Simulation summary

Formula; Space group; System; Method; Shear modulus G [GPa]; Tensile modulus [GPa]; lab value
cubic perovskite potassium nickel trifluoride; -; -; DFT (r2SCAN); 46; 116; shear modulus 45.6 GPa (VRH average of elastic constants of Rousseau et al.)
GdIr4Zn; P-6m2; -; DFT (r2SCAN); 92; 243; -
AuRbO₂; No. 63; -; DFT (r2SCAN); 14; 37; -
NaAlH4; Cmcm; -; DFT-PBE; 6.7; 16; -
SnHg₂Se₄; No. 121; -; r2SCAN+rVV10; 12.6; 33.1; -
WZrLi₂O₆; No. 146; -; DFT (r2SCAN); 77.8; 192; -
B1 lithium chloride; -; -; DFT-PBE; 20; 50; shear modulus 19.3 GPa, Young's modulus 47.97 GPa (NaCl structure, polycrystal, 298 K, Voigt-Reuss-Hill average of single-crystal constants, from single-crystal elastic constants)
Ta₂YN₂; No. 166; -; DFT (r2SCAN); 130.5; 333; -
YbHBr; No. 129; -; DFT (r2SCAN); 17.9; 43; -
Cr₅O₁₂; No. 42; -; r2SCAN+rVV10; 36; 83; -
PtF₄ (platinum tetrafluoride); No. 43; -; r2SCAN+rVV10; 22; 57; -
CuMgAs; No. 189; -; DFT (r2SCAN); 39; 103; -
Al₂ZnNi₂Co; No. 123; -; DFT (r2SCAN); 70; 185; -
V3Mn4Sb; Im-3m; -; DFT (r2SCAN); 74; 177; -
Pa; I4/mmm; no spin; DFT (r2SCAN); 47; 121; -
MgSr₂S₃; No. 164; -; r2SCAN+rVV10; 35; 88; -
L12 SnMg₃; -; -; DFT-PBE; 23; 59; -
Ti6Ag2In; I4/mmm; no spin; DFT (r2SCAN); 56; 144; -
IrEuP; No. 198; -; DFT (r2SCAN); 32; 87; -
NaOH; Cmcm; -; DFT (r2SCAN); 28; 68; -
InTi₃C₂ MAX phase; -; -; DFT (r2SCAN); 122; 292; -
Al₂Ta; No. 191; -; DFT (r2SCAN); 46; 126; -
RhNbAs; No. 62; -; DFT (r2SCAN); 69; 187; -
Zn₅Au₄Ir; No. 123; -; DFT (r2SCAN); 34; 94; -